Computed values

Task: estimate the PBEsol result for ZrPt6Al in P4/mmm.
Answer: density of states within about 0.2 eV of the Fermi level 0.500 states/eV per atom, shear modulus (Hill average) 100.2 GPa, Young's modulus (Hill average) 265.1 GPa, elastic constant C11 345.2 GPa, elastic constant C12 199.7 GPa and elastic constant C13 202.0 GPa

Measurements on unstrained PtN2 (Pa-3) find a highest zone-centre phonon of 891 cm⁻¹ (Raman).
Q: What does PBEsol give for pyrite platinum dinitride (+2.4% (001) biaxial strain) (remark: without LO-TO splitting)?
A: The top optical phonon is 880 cm-1.

Q: What does LDA give for GeSiO4 in C2221?
A: The energy of formation is -2.42 eV/atom.

Q: What does rVV10 give for InBiS3 in Cmc21?
A: The lowest optical phonon at the zone centre (negative if imaginary) is 20.08 cm⁻¹.

Task: estimate the r²SCAN+rVV10 result for CdZn6S7 in R3m.
Answer: hole mass (harmonic mean over directions) 0.612 m_e

Q: What does LDA give for ZrPtGa in P63/mmc (under uniaxial strain of -0.75% in the [11-20] direction)?
A: The density of states within about 0.2 eV of the Fermi level is 0.536 states/eV per atom, the energy relative to the unstrained cell is 0.538 meV/atom and the uniaxial stress, positive in tension is -1.659 GPa.

Q: What does r²SCAN-L give for Al3GaP2As2 in Amm2 (under uniaxial strain of -1.6% in the [100] direction)?
A: The energy relative to the unstrained cell is 2.732 meV/atom and the uniaxial stress, positive in tension is -2.150 GPa.

In the lab, unstrained Mg2Si (Fm-3m) shows a highest zone-centre phonon of 267 cm⁻¹ (at 300 K).
Task: estimate the PBEsol result for antifluorite dimagnesium silicide (-1% (001) biaxial strain) (remark: without LO-TO splitting).
Answer: top optical phonon 291 cm-1